Simulation summary

Task: estimate the DFT-HSE06 result for a neutral Au vacancy (site 3 of 3) in TaAu5 in P4/mmm (24-atom cell).
Answer: density of states within about 0.4 eV of the Fermi energy 0.393 states/eV per atom

Task: estimate the DFT-PBEsol result for a neutral Si-on-Ge antisite (next to 2 Ge and 2 Si) in Ge4SiC in I-4m2 (30-atom cell).
Answer: density of states within about 0.4 eV of the Fermi energy 0.118 states/eV per atom

Q: What does HSE06+D3(BJ) give for NbW3S7Te in P3m1?
A: The density of states within about 0.4 eV of the Fermi energy is 0.185 states/eV per atom.

Q: What does DFT-PBEsol give for a neutral Te vacancy (next to 2 V and 1 Zr) in a sheet of Zr2VTe6 (27-atom cell)?
A: The density of states within about 0.4 eV of the Fermi energy is 0.554 states/eV per atom, the spin polarization near the Fermi level is 26.47 % and the maximum local spin moment is 1.506 μ_B.

Task: estimate the SCAN result for CdAg5Al10 in Cm (far pair).
Answer: density of states within about 0.4 eV of the Fermi energy 0.331 states/eV per atom

Task: estimate the OFR2 result for a Ga$_{Zn}^{0}$ center in BaZn$_{2}$GaP in I4mm (calculated in a cell of 25 atoms).
Answer: density of states within about 0.4 eV of the Fermi energy 0.203 states/eV per atom

Q: What does HSE12 give for La2CuZn4Al3 in P-4m2?
A: The density of states within about 0.4 eV of the Fermi energy is 0.367 states/eV per atom.

Task: estimate the DFT-HSE06 result for Mn$_{3}$Fe$_{8}$Si$_{5}$ in Pm-3m.
Answer: density of states within about 0.4 eV of the Fermi energy 0.222 states/eV per atom, spin polarization near the Fermi level 66.56 % and maximum local spin moment 3.463 μ_B

Q: What does DFT-PBEsol give for MgAg$_{5}$Ga$_{6}$ in C2/m?
A: The density of states within about 0.4 eV of the Fermi energy is 0.332 states/eV per atom.

Q: What does HSEsol give for Ir$_{13}$AuRh$_{2}$ in C2 (distant pair)?
A: The density of states within about 0.4 eV of the Fermi energy is 0.687 states/eV per atom.

Q: What does r2SCAN+rVV10 give for Sr$_{3}$CoIrO$_{6}$ in R-3c?
A: The density of states within about 0.4 eV of the Fermi energy is 0.382 states/eV per atom, the spin polarization near the Fermi level is -84.78 % and the maximum local spin moment is 2.712 μ_B.
Experimentally, it has an ordered moment of 3.6 μB (for Co, 4 K, neutron powder diffraction).

Task: estimate the DFT-r2SCAN result for Ta substituting for Cu in La2Cu2O5 in Pbam (1 in 8) (remark: doubtful: the average over energy may be far from the value at the Fermi level itself, and can even change the other way).
Answer: density of states within about 0.4 eV of the Fermi energy 0.192 states/eV per atom

Q: What does HSE03 give for W substituting for Nb (15-fold site) in Nb6Zn7 in R-3m (1 in 24)?
A: The density of states within about 0.4 eV of the Fermi energy is 0.480 states/eV per atom.

Task: estimate the DFT-PBEsol result for a Mg$_{As}^{0}$ center in Mg$_{4}$Rh$_{7}$As$_{6}$ in Im-3m (calculated in a cell of 34 atoms).
Answer: density of states within about 0.4 eV of the Fermi energy 0.308 states/eV per atom

Q: What does DFT-r2SCAN give for a Ta$_{Ca}$ center in CaMgLa$_{2}$ in P4/mmm (1 of 8 replaced)?
A: The density of states within about 0.4 eV of the Fermi energy is 1.181 states/eV per atom.

Task: estimate the vdW-DF3-opt2 result for trigonal BaSi$_{2}$.
Answer: density of states within about 0.4 eV of the Fermi energy 0.330 states/eV per atom